According to revTPSS, orthorhombic InVO4 has a shear modulus of a randomly oriented polycrystal of 40.6 GPa, a polycrystalline Young's modulus E of 104 GPa, a polycrystalline Poisson's ratio ν of 0.279, a C11 of 196 GPa, a C12 of 60.9 GPa and a C13 of 70.5 GPa.
According to r2SCAN0, pyrite-type NiS2 [Pa-3] has a shear modulus of a randomly oriented polycrystal of 69.2 GPa, a polycrystalline Young's modulus E of 166 GPa, a polycrystalline Poisson's ratio ν of 0.198, a C11 of 182 GPa, a C12 of 46.4 GPa and a C13 of 46.4 GPa.
At the B3LYP level, rock-salt RbF shows a shear modulus of a randomly oriented polycrystal of 13.9 GPa, a polycrystalline Young's modulus E of 35.4 GPa, a polycrystalline Poisson's ratio ν of 0.272, a C11 of 51.4 GPa, a C12 of 13.1 GPa and a C13 of 13.1 GPa. In the lab, RbF (Fm-3m) shows a shear modulus of 12.84 GPa (rock salt, 295 K, Hill average of single-crystal constants, ultrasonic pulse), a Young's modulus of 33.35 GPa (NaCl structure, polycrystal, 298 K, Voigt-Reuss-Hill average of single-crystal constants, from single-crystal elastic constants), a Poisson's ratio of 0.276 (298.15 K), a C11 of 57 GPa (rock salt, single crystal) and a C12 of 13.95 GPa (300 K).
At the GGA-PBE level, bcc V shows a shear modulus of a randomly oriented polycrystal of 35.5 GPa, a polycrystalline Young's modulus E of 99.9 GPa, a polycrystalline Poisson's ratio ν of 0.409, a C11 of 269 GPa, a C12 of 141 GPa and a C13 of 141 GPa. Experimentally, it has a shear modulus of 46.7 GPa (A2), a Young's modulus of 127.6 GPa (isotropic), a Poisson's ratio of 0.36 (commercial-purity metal), a C11 of 230.9 GPa (bcc, 298 K) and a C12 of 119 GPa (single crystal, 300 K).
At the PBE0 level, Ca3Fe2Si3O12 [Ia-3d] shows a shear modulus of a randomly oriented polycrystal of 87.8 GPa, a polycrystalline Young's modulus E of 221 GPa, a polycrystalline Poisson's ratio ν of 0.260, a C11 of 282 GPa, a C12 of 89.6 GPa and a C13 of 89.6 GPa. As measured, Ca3Fe2Si3O12 (Ia-3d) has a shear modulus of 90 GPa (andradite garnet), a C11 of 289 GPa (andradite, garnet, single crystal, 298 K, 96 mol% andradite) and a C12 of 92 GPa (andradite, garnet, single crystal, 298 K, 96 mol% andradite).
At the vdW-DF2 level, goslarite (ZnSO4·7H2O) shows a shear modulus of a randomly oriented polycrystal of 10.4 GPa, a polycrystalline Young's modulus E of 27.5 GPa, a polycrystalline Poisson's ratio ν of 0.325, a C11 of 36.4 GPa, a C12 of 21.5 GPa and a C13 of 21.2 GPa.
According to vdW-DF3-opt2, B2 CsBr has a shear modulus of a randomly oriented polycrystal of 10.8 GPa, a polycrystalline Young's modulus E of 26.9 GPa, a polycrystalline Poisson's ratio ν of 0.243, a C11 of 32.7 GPa, a C12 of 9.9 GPa and a C13 of 9.9 GPa. Experimentally, CsBr (Pm-3m) has a shear modulus of 8.85 GPa (CsCl structure, polycrystal, 298 K, Voigt-Reuss-Hill average of single-crystal constants, from single-crystal elastic constants), a Young's modulus of 22 GPa, a Poisson's ratio of 0.27 (isotropic value compiled from measured elastic data), a C11 of 34.4 GPa (at 4.2 K, on a single crystal) and a C12 of 8.07 GPa (CsCl type, single crystal, 298 K).
According to r2SCAN+rVV10, rock-salt CaSe [Fm-3m] has a shear modulus of a randomly oriented polycrystal of 37.3 GPa, a polycrystalline Young's modulus E of 90.9 GPa, a polycrystalline Poisson's ratio ν of 0.219, a C11 of 123 GPa, a C12 of 19.2 GPa and a C13 of 19.2 GPa.
At the r²SCAN level, SrIn2As2 [P63/mmc] shows a shear modulus of a randomly oriented polycrystal of 32.8 GPa, a polycrystalline Young's modulus E of 80.9 GPa, a polycrystalline Poisson's ratio ν of 0.232, a C11 of 96.1 GPa, a C12 of 27.1 GPa and a C13 of 27.9 GPa.
At the revPBE+D3 level, K2Mg(CO3)2 [R-3m] shows a shear modulus of a randomly oriented polycrystal of 25.7 GPa, a polycrystalline Young's modulus E of 66.8 GPa, a polycrystalline Poisson's ratio ν of 0.299, a C11 of 160 GPa, a C12 of 49.8 GPa and a C13 of 24.2 GPa.
At the SCAN level, CdSb [Pbca] shows a shear modulus of a randomly oriented polycrystal of 20.7 GPa, a polycrystalline Young's modulus E of 54.1 GPa, a polycrystalline Poisson's ratio ν of 0.307, a C11 of 67.7 GPa, a C12 of 35.9 GPa and a C13 of 29.8 GPa.
According to vdW-DF3-opt2, body-centered tetragonal In has a shear modulus of a randomly oriented polycrystal of 7.37 GPa, a polycrystalline Young's modulus E of 20.8 GPa, a polycrystalline Poisson's ratio ν of 0.410, a C11 of 64.8 GPa, a C12 of 22.3 GPa and a C13 of 32.8 GPa. In the lab, it shows a shear modulus of 3.68 GPa (A6), a Young's modulus of 10.8 GPa (face-centred tetragonal), a Poisson's ratio of 0.45 (tetragonal), a C11 of 44.5 GPa (single crystal, 293 K), a C12 of 40 GPa (single crystal) and a C13 of 41.5 GPa (tetragonal, single crystal).
At the revPBE+D3 level, rock-salt BaO shows a shear modulus of a randomly oriented polycrystal of 36.4 GPa, a polycrystalline Young's modulus E of 93.1 GPa, a polycrystalline Poisson's ratio ν of 0.280, a C11 of 124 GPa, a C12 of 43.9 GPa and a C13 of 43.9 GPa. In the lab, it shows a shear modulus of 35.4 GPa, a Poisson's ratio of 0.297 (rock salt, 298 K, adiabatic, Hill average of single-crystal constants, ultrasonic pulse), a C11 of 126 GPa and a C12 of 49 GPa.
According to PBE0, ZrSiS [P4/nmm] has a shear modulus of a randomly oriented polycrystal of 103 GPa, a polycrystalline Young's modulus E of 249 GPa, a polycrystalline Poisson's ratio ν of 0.207, a C11 of 292 GPa, a C12 of 70.6 GPa and a C13 of 77.0 GPa.
According to optB88-vdW, NaAl11O17 [P63/mmc] has a shear modulus of a randomly oriented polycrystal of 69.3 GPa, a polycrystalline Young's modulus E of 181 GPa, a polycrystalline Poisson's ratio ν of 0.306, a C11 of 324 GPa, a C12 of 126 GPa and a C13 of 65.2 GPa. When NaAl11O17 (P63/mmc) is measured, the Young's modulus is 210 GPa (β-Al2O3), the Poisson's ratio is 0.25 (β-Al2O3), the C11 is 351 GPa (beta alumina, single crystal, optical interferometry) and the C12 is 136 GPa (beta alumina, single crystal, optical interferometry).
At the HSE06+D3 level, magnesite (MgCO3) shows a shear modulus of a randomly oriented polycrystal of 73.1 GPa, a polycrystalline Young's modulus E of 182 GPa, a polycrystalline Poisson's ratio ν of 0.245, a C11 of 274 GPa, a C12 of 77.9 GPa and a C13 of 61.1 GPa. When it is measured, the shear modulus is 68 GPa (magnesite, single crystal, 298 K, isotropic average), the Young's modulus is 169.7 GPa (magnesite), the Poisson's ratio is 0.25, the C11 is 260.3 GPa (Brillouin spectroscopy), the C12 is 75.6 GPa (magnesite, 298 K) and the C13 is 58.8 GPa (magnesite).
At the r2SCAN+D3 level, CoF2 [P42/mnm] (remark: D3 may have made this false) shows a shear modulus of a randomly oriented polycrystal of 34.1 GPa, a polycrystalline Young's modulus E of 93.6 GPa, a polycrystalline Poisson's ratio ν of 0.371, a C11 of 131 GPa, a C12 of 115 GPa and a C13 of 99.4 GPa. As measured, CoF2 (P42/mnm) has a shear modulus of 39.2 GPa (single crystal, Voigt-Reuss-Hill average of measured single-crystal constants) and a Poisson's ratio of 0.347 (rutile, 298 K, Hill average from single-crystal elastic constants, ultrasonic pulse).
According to AM05, L12 Cu3Au [Pm-3m] has a shear modulus of a randomly oriented polycrystal of 57.9 GPa, a polycrystalline Young's modulus E of 156 GPa, a polycrystalline Poisson's ratio ν of 0.346, a C11 of 214 GPa, a C12 of 147 GPa and a C13 of 147 GPa. When Cu3Au (Pm-3m) is measured, the C11 is 190.7 GPa (single crystal) and the C12 is 135 GPa (L1_2, single crystal, 298 K). When Cu3Au (fcc, Fm-3m) is measured, the Young's modulus is 114.74 GPa (polycrystal).
At the r2SCAN0 level, thenardite-type Cd2SiO4 shows a shear modulus of a randomly oriented polycrystal of 49.3 GPa, a polycrystalline Young's modulus E of 132 GPa, a polycrystalline Poisson's ratio ν of 0.340, a C11 of 207 GPa, a C12 of 71.3 GPa and a C13 of 144 GPa.
According to r2SCAN+U, NiCr2O4 [Fd-3m] has a shear modulus of a randomly oriented polycrystal of 64.8 GPa, a polycrystalline Young's modulus E of 175 GPa and a polycrystalline Poisson's ratio ν of 0.349.
At the r2SCAN+D3 level, distorted-rutile NbO2 [I41/a] shows a shear modulus of a randomly oriented polycrystal of 91.4 GPa, a polycrystalline Young's modulus E of 243 GPa, a polycrystalline Poisson's ratio ν of 0.332, a C11 of 407 GPa, a C12 of 122 GPa and a C13 of 180 GPa. Measurements on NbO2 (I41/a) find a shear modulus of 97.7 GPa (tetragonal, 298 K, Hill average from single-crystal constants, ultrasonic pulse), a Poisson's ratio of 0.319 (tetragonal, 296 K, Hill average from single-crystal constants, ultrasonic pulse), a C11 of 433 GPa (low-temperature phase (distorted rutile), at low temperature), a C12 of 93 GPa (single crystal, 293 K) and a C13 of 171 GPa (single crystal, 293 K).
According to vdW-DF3-opt2, CoPt3 [Pm-3m] has a shear modulus of a randomly oriented polycrystal of 97.1 GPa, a polycrystalline Young's modulus E of 257 GPa, a polycrystalline Poisson's ratio ν of 0.322, a C11 of 333 GPa, a C12 of 194 GPa and a C13 of 194 GPa. Measurements on it find a C11 of 297 GPa (L12 ordered (Cu3Au type), single crystal, 300 K, inelastic neutron scattering).
At the SCAN level, Bi2MnTe4 [R-3m] shows a shear modulus of a randomly oriented polycrystal of 15.3 GPa, a polycrystalline Young's modulus E of 38.0 GPa, a polycrystalline Poisson's ratio ν of 0.242, a C11 of 63.4 GPa, a C12 of 21.0 GPa and a C13 of 13.8 GPa.
At the optB88-vdW level, YbTe [Fm-3m] shows a shear modulus of a randomly oriented polycrystal of 29.2 GPa, a polycrystalline Young's modulus E of 70.9 GPa, a polycrystalline Poisson's ratio ν of 0.213, a C11 of 109 GPa, a C12 of 7.1 GPa and a C13 of 7.1 GPa.